Calculated properties

hexagonal Ni$_{3}$Sn, +2% uniaxial strain along [0001], other dimensions held by DFT-r2SCAN => electronic DOS in a window of about ±0.2 eV centered on the Fermi energy 0.616 states/eV per atom, elastic strain energy 4.695 meV/atom, σ$_{uniaxial}$ (tensile > 0) 6.061 GPa
W$_{3}$Ru$_{2}$ [R$\bar{3}$m] by LDA (VWN) => electronic DOS in a window of about ±0.2 eV centered on the Fermi energy 0.720 states/eV per atom
ZrNbS$_{4}$ [P2/m] by MS-B86bl => electronic DOS in a window of about ±0.2 eV centered on the Fermi energy 0.403 states/eV per atom
ordered Zr$_{0.5}$Ti$_{0.5}$S$_{0.5}$Se$_{1.5}$ [Pm], +0.5% uniaxial strain along [001] by rev-vdW-DF2 => electronic DOS in a window of about ±0.2 eV centered on the Fermi energy 0.177 states/eV per atom, elastic strain energy 0.161 meV/atom, σ$_{uniaxial}$ (tensile > 0) 0.518 GPa
NbMoAl$_{6}$ [P4/mmm] by OFR2 => electronic DOS in a window of about ±0.2 eV centered on the Fermi energy 0.468 states/eV per atom
Zr$_{2}$AlB [R$\bar{3}$m] by DFT-HSE06 => electronic DOS in a window of about ±0.2 eV centered on the Fermi energy 0.467 states/eV per atom, Fermi velocity averaged over the Fermi surface 4.622 10⁵ m/s
V$_{6}$RuCo [Pm$\bar{3}$], +1% uniaxial strain along [001] by vdW-DF-C09 => electronic DOS in a window of about ±0.2 eV centered on the Fermi energy 0.867 states/eV per atom
Zn$_{2}$InSn$_{2}$ [I4/mmm] by DFT-PBEsol => electronic DOS in a window of about ±0.2 eV centered on the Fermi energy 0.380 states/eV per atom
CoPd [Pm$\bar{3}$m], on the lattice of CoNi by SCAN => electronic DOS in a window of about ±0.2 eV centered on the Fermi energy 0.652 states/eV per atom, Fermi velocity averaged over the Fermi surface 5.378 10⁵ m/s, spin polarisation of the electronic states near the Fermi level -75.85 %, maximum local spin moment 2.008 Bohr magnetons; vs experiment: unstrained Co0.5Pd0.5 (alloy, Fm-3m): ordered moment = 1.97 μB (for Co, magnetic diffuse neutron scattering)
Ru$_{2}$Mn [P$\bar{3}$m1], on the lattice of Fe2Mn by DFT-HSE06 => electronic DOS in a window of about ±0.2 eV centered on the Fermi energy 0.586 states/eV per atom, spin polarisation of the electronic states near the Fermi level -26.47 %, maximum local spin moment 3.168 Bohr magnetons
Sr$_{5}$Pt$_{4}$ [C2/m], on the lattice of Ca5Pt4 by MGGAC (remark: doubtful) => electronic DOS in a window of about ±0.2 eV centered on the Fermi energy 0.255 states/eV per atom
VPt$_{2}$S$_{4}$Te$_{2}$ [C2/m] by r2SCAN+rVV10 => electronic DOS in a window of about ±0.2 eV centered on the Fermi energy 0.317 states/eV per atom, maximum local spin moment 1.599 Bohr magnetons
Pb$_{5}$Bi$_{2}$O$_{2}$ [P4/mmm], on the lattice of Ba5Bi2O2 by DFT (LDA) (remark: doubtful) => electronic DOS in a window of about ±0.2 eV centered on the Fermi energy 0.170 states/eV per atom
copper(II) oxide (CuO) [P4/nmm] by rev-vdW-DF2 => electronic DOS in a window of about ±0.2 eV centered on the Fermi energy 0.497 states/eV per atom, Fermi velocity averaged over the Fermi surface 4.800 10⁵ m/s, ΔE relative to Cmce 36.49 meV/atom
Zr$_{2}$PdLi$_{3}$Al$_{2}$ [P3m1] by HSEsol => electronic DOS in a window of about ±0.2 eV centered on the Fermi energy 0.471 states/eV per atom
Pb2RuTaO6 [P4/mmm], -1% biaxial strain in the (110) plane by DFT-r2SCAN => electronic DOS in a window of about ±0.2 eV centered on the Fermi energy 0.216 states/eV per atom, spin polarisation of the electronic states near the Fermi level -93.54 %, maximum local spin moment 0.770 Bohr magnetons, elastic strain energy 2.595 meV/atom, average in-plane stress (σ$_{xx}$ + σ$_{yy}$)/2 (tensile > 0) -3.055 GPa
CoAgInSb [Pmn2$_{1}$], on the lattice of CoNiInSb by DFT-PBEsol => electronic DOS in a window of about ±0.2 eV centered on the Fermi energy 0.443 states/eV per atom
MgLa$_{2}$Co$_{2}$ [Cmmm], -2.4% uniaxial strain along [001] by DFT-r2SCAN => electronic DOS in a window of about ±0.2 eV centered on the Fermi energy 0.781 states/eV per atom, spin polarisation of the electronic states near the Fermi level -23.56 %, maximum local spin moment 1.332 Bohr magnetons
BaAu$_{2}$AlGa [Pmm2], +1.2% shear strain between [010] and [001] by SOGGA11 => electronic DOS in a window of about ±0.2 eV centered on the Fermi energy 0.585 states/eV per atom
Pd3In [Pm-3m] by DFT (LDA) => electronic DOS in a window of about ±0.2 eV centered on the Fermi energy 0.854 states/eV per atom, Fermi velocity averaged over the Fermi surface 3.406 10⁵ m/s
ordered Ge$_{2.5}$Si$_{0.5}$C$_{2}$ [R3m] by r2SCAN+rVV10 => electronic DOS in a window of about ±0.2 eV centered on the Fermi energy 0.277 states/eV per atom
Na2PdNiH6 [P-3m1] by BLYP => electronic DOS in a window of about ±0.2 eV centered on the Fermi energy 0.126 states/eV per atom
Fe$_{5}$Pt$_{4}$Ni [P4/mmm], +1.5% uniaxial strain along [001] by rev-vdW-DF2 => electronic DOS in a window of about ±0.2 eV centered on the Fermi energy 0.678 states/eV per atom, spin polarisation of the electronic states near the Fermi level -39.46 %, maximum local spin moment 2.798 Bohr magnetons
ordered Ba$_{0.75}$Sr$_{0.25}$Mg [P4/mmm], +3% uniaxial strain along [001] by HSE12s => electronic DOS in a window of about ±0.2 eV centered on the Fermi energy 0.758 states/eV per atom